Calculated properties

Formula; Space group; System; measured; Method; Remark; Result
orthorhombic LiAs; P212121; pressure: 3 GPa; LiAs (monoclinic, P21/c) at ambient pressure: density = 3.77 g/cm³ (X-ray); GGA-PBEsol; -; "lattice constant a 5.175 Å; density 4.106 g/cm³; mean distance to the nearest neighbour 2.530 Å; mean distance from the Li site to its first shell of neighbours 2.695 Å"
orthorhombic Hf2TiRuN4; Pmmm; pressure: 6 GPa; -; GGA-PBE; -; "lattice constant a 3.143 Å; lattice constant b 4.412 Å; lattice constant c 6.125 Å; density 10.99 g/cm³; mean distance to the nearest neighbour 2.172 Å; shortest distance from Hf to its first shell of neighbours 2.172 Å"
monoclinic CdHgS2; Cm; +0.5% uniaxial strain parallel to [100]; -; r²SCAN; -; "lattice constant a 15.50 Å; lattice constant b 4.182 Å; lattice constant c 7.233 Å; density 6.055 g/cm³; mean distance to the nearest neighbour 2.554 Å; shortest distance from Cd to its first shell of neighbours 2.548 Å"
hexagonal ZrNiAl; P-62m; (0001) biaxial strain, ε = -1.5%; unstrained ZrNiAl (P-62m): a = 6.915 Å (X-ray diffraction); GGA-PBEsol; -; "lattice constant a 6.712 Å; lattice constant c 3.581 Å; density 6.308 g/cm³; mean distance to the nearest neighbour 2.558 Å; shortest distance from Ni to its first shell of neighbours 2.440 Å; longest distance from Ni to its first shell of neighbours 2.704 Å"
graphite (C); P63/mmc; +2% biaxial strain in the (0001) plane; "unstrained C (graphite, P63/mmc): a = 2.461, c = 6.697 Å; unstrained C (hexagonal, P63/mmc): density = 2.25 g/cm³ (293 K)"; r2SCAN+rVV10; -; "lattice constant a 2.505 Å; lattice constant c 6.694 Å; density 2.194 g/cm³; mean distance to the nearest neighbour 1.446 Å; shortest distance from C to its first shell of neighbours 1.446 Å; longest distance from C to its first shell of neighbours 1.446 Å"
MoReS2Se2; Cm; -; -; PBE+D3(BJ); -; "lattice constant a 12.50 Å; lattice constant b 3.171 Å; lattice constant c 5.555 Å; density 7.694 g/cm³; mean distance to the nearest neighbour 2.428 Å; β of the conventional cell 98.69 °"
HfZrSi3; Cc; -; -; r²SCAN; -; "lattice constant a 5.496 Å; lattice constant b 13.29 Å; lattice constant c 5.216 Å; density 7.244 g/cm³; mean distance to the nearest neighbour 2.574 Å; β of the conventional cell 121.5 °"
ScMnB4; Pbam; -; -; GGA-PBE; -; "lattice constant a 5.783 Å; lattice constant b 11.17 Å; lattice constant c 3.257 Å"
tetragonal Cs2LiBiCl6; P4/mmm; -; -; GGA-PBEsol; -; "lattice constant a 5.331 Å; lattice constant c 10.85 Å; density 3.740 g/cm³; mean distance to the nearest neighbour 2.808 Å"
trigonal FeMo2; P-3m1; P-3m1 chemical order, 50% hetero-pairs; -; GGA-PBEsol; -; "lattice constant a 4.349 Å; lattice constant c 2.577 Å; density 9.748 g/cm³; mean distance to the nearest neighbour 2.577 Å"
tetragonal DyMnAl3; P4/mmm; -; -; GGA-PBE; -; "lattice constant a 6.428 Å; lattice constant c 6.477 Å"
hexagonal MgCu2VO4; P-6m2; (0001) biaxial strain, ε = -1.5%; -; GGA-PBE; -; "lattice constant a 3.258 Å; lattice constant c 10.04 Å; density 4.790 g/cm³; mean distance to the nearest neighbour 1.924 Å; shortest distance from V to its first shell of neighbours 1.874 Å; longest distance from V to its first shell of neighbours 1.881 Å"
rhombohedral Sn5Ge2Si3; R3m; +3% uniaxial strain parallel to [0001]; -; GGA-PBE; -; "lattice constant a 4.296 Å; lattice constant c 55.01 Å; density 4.665 g/cm³; mean distance to the nearest neighbour 2.579 Å; shortest distance from Sn to its first shell of neighbours 2.644 Å; longest distance from Sn to its first shell of neighbours 2.938 Å"
tetragonal Co2AgF6; P42/mnm; -; -; PBE+U; -; "lattice constant a 4.819 Å; lattice constant c 10.10 Å"
tetragonal Ta3W3N4; P4mm; -; -; r²SCAN; -; "lattice constant a 3.030 Å; lattice constant c 12.73 Å; density 16.34 g/cm³; mean distance to the nearest neighbour 2.188 Å; shortest distance from W to its first shell of neighbours 2.177 Å; longest distance from W to its first shell of neighbours 2.284 Å"
monoclinic GeSiO4; C2; (001) biaxial strain, ε = +1.6%; -; LDA; -; "lattice constant a 4.970 Å; lattice constant b 9.014 Å; lattice constant c 8.246 Å; density 2.962 g/cm³; mean distance to the nearest neighbour 1.641 Å; shortest distance from Si to its first shell of neighbours 1.604 Å"
monoclinic HfTiCl8; P2; -; -; PBE+D3(BJ); -; "lattice constant a 6.054 Å; lattice constant b 7.292 Å; lattice constant c 6.206 Å; density 3.252 g/cm³; mean distance to the nearest neighbour 2.322 Å; β of the conventional cell 108.1 °"
Sr2CoMoO6; Fm-3m; at 2 GPa; -; GGA-PBEsol; doubtful; "lattice constant a 7.786 Å; density 5.996 g/cm³; mean distance from the Co site to its 6 nearest neighbours 1.981 Å"
Ni4Ta4Ge7; I4/mmm; -; -; GGA-PBE; -; "lattice constant a 13.04 Å; lattice constant c 5.127 Å"
hexagonal K3Cl2I; P-6m2; pressure: 4 GPa; -; LDA; -; "lattice constant a 4.086 Å; lattice constant c 11.48 Å; density 3.152 g/cm³; mean distance to the nearest neighbour 2.990 Å; shortest distance from I to its first shell of neighbours 3.218 Å; longest distance from I to its first shell of neighbours 3.218 Å"
Gd2Fe15Co2; R-3m; -; -; PBE+U; -; "lattice constant a 8.478 Å; lattice constant c 12.45 Å"
tetragonal LaScNb2O8; I-4; -; -; GGA-PBEsol; -; "lattice constant a 5.187 Å; lattice constant c 10.91 Å; density 5.628 g/cm³; mean distance to the nearest neighbour 1.951 Å; shortest distance from Nb to its first shell of neighbours 1.873 Å; longest distance from Nb to its first shell of neighbours 1.877 Å"
orthorhombic YLuAlN3; Imm2; pressure: 4 GPa; -; GGA-PBEsol; -; "lattice constant a 3.186 Å; lattice constant b 4.668 Å; lattice constant c 9.545 Å; density 7.789 g/cm³; mean distance to the nearest neighbour 2.186 Å; mean distance from the Lu site to its 6 nearest neighbours 2.304 Å"
B2 AuZn; -; -; a = 3.152 Å (CsCl type (B2)); GGA-PBEsol; -; "lattice constant a 3.129 Å; density 14.22 g/cm³; mean distance to the nearest neighbour 2.710 Å"